Computed values

r²SCAN gives MnFe2Sn3 (Cmmm) an atomic volume of 18.7 Å3/atom. r²SCAN predicts that the (102) face of CaCuSF (P4/nmm) has an IP of 3.66 eV. r²SCAN predicts that LaGa4Ge2 (C2) has a ΔEf of -0.32 eV atom⁻¹. HSE06 gives BaCaSi (Pnma) a theoretical band gap Eg of 0.67 eV. r²SCAN predicts that a He interstitial in K3NaLa4O8 (Pmm2) (remark: in a cell of 32 atoms) has a single-atom helium binding energy in the host of -0.33 eV and a lattice volume expansion due to a single helium interstitial of 3.6 Å³. Experiment gives CuGaTe2 (I-42d) a band gap of 1.24 eV (at about 300 K). DD-r2SCANH with spin-orbit coupling gives chalcopyrite CuGaTe2 (I-42d) a theoretical band gap Eg of 1.08 eV. r²SCAN predicts that a neutral vacancy on the S sublattice in BaPdS2 (Cmcm) (at the S-rich extreme) has an energy of formation of 2.13 eV. r²SCAN gives YCu3S3 (Pnma) a net spin moment of 0.00 μB/atom. HSE06 predicts that Cu2Mo4O13 (P-1) has a theoretical direct band gap of 1.64 eV. vdW-DF3-opt2 gives InGa2Se3 (P-31m) a mass density of 5.12 g/cc and a decomposition energy (negative if stable) of 17 meV per atom. r²SCAN predicts that ZnBe2S3 (P31) has a m*_DOS,e of 2.24 m_0, a density of states effective mass of holes mdh of 1.67 m_0, a smallest splitting between the lowest and next conduction bands near the conduction band minimum of 0.02 eV, an effective electron mass mn* in the direction of lowest mass of 0.54 m_0, a maximum directional electron effective mass of 1.25 m_0 and a magnitude of the exchange splitting of the conduction band edge of 0.00 eV. HSE06 gives AlS (R3m) a theoretical band gap Eg of 2.15 eV. r2SCAN+rVV10 predicts that In2SeS2 (Cc) has a ΔEf of -0.69 eV atom⁻¹. r²SCAN predicts that Eu3(BO3)2 (C2/c) has a ΔEf of -3.04 eV atom⁻¹. r²SCAN gives CoNi6N (R-3) a net spin moment of 0.00 μB/atom. r²SCAN predicts that Mg2CuZn3 (P4332) has a net spin moment of 0.00 μB/atom. r2SCAN+rVV10 predicts that K2CdTe (Fm-3m) has a net spin moment of 0.00 μB/atom. r²SCAN gives TaPd10Cu4 (I4/m) a net spin moment of 0.00 μB/atom. HSE06 gives Ca2LaCd2Ge2O8(AsO4) (I41/acd) a theoretical direct band gap of 3.80 eV. HSE06 predicts that BaV2O6 (Pbcn) has a theoretical direct band gap of 3.87 eV and a theoretical electronic band gap Eg with SOC included of 3.87 eV. r²SCAN predicts that Mg2Cu3Ga (R-3m) has a net spin moment of 0.00 μB/atom. r²SCAN gives WNi9Zn2 (I4/mmm) a rigidity modulus of 87 GPa and an elastic modulus (E) of 229 GPa. r²SCAN predicts that Ba2Pd3Ag8Cd6 (R-3m) has an atomic volume of 21.2 Å3/atom. In the lab, Cu3SbS3 (I-43m) shows a band gap of 1.0 eV (approximate). HSE06 gives Cu3SbS3 (P213) a theoretical direct band gap of 2.25 eV. the study of adsorption in HSE06+D4 (starting from r2SCAN's structures) predicts that the (112) face of scheelite-type AgTcO4 (I41/a) has an E_ads of OH (HSE06+D4) of 2.16 eV. r2SCAN+rVV10 gives CsZr4N5 (P63/mmc) a ΔEf of -1.71 eV atom⁻¹. PBEsol gives YFe11Si (P4/nmm) a ΔEf of -0.12 eV atom⁻¹. r²SCAN gives BiS3Cl3 (P-3) a rigidity modulus of 2 GPa and an elastic modulus (E) of 5 GPa. r2SCAN+rVV10 gives KLiSc2Te4 (Cmcm) a bulk modulus B of 39 GPa. r²SCAN predicts that Zr6Ta2C7 (Fm-3m) has an atomic volume of 13.2 Å3/atom. HSE06 gives VOF3 (Imm2) a theoretical direct band gap of 4.85 eV. r²SCAN predicts that the (0001) face of Co3PtCu2 (P-3m1) (slab: large) has a r2SCAN-calculated carbon adsorption energy ΔE_C of 3.96 eV, a r²SCAN adsorption energy of CH3 of 0.83 eV and a ΔE(C*) − ΔE(CH3*) computed with r2SCAN of 3.13 eV.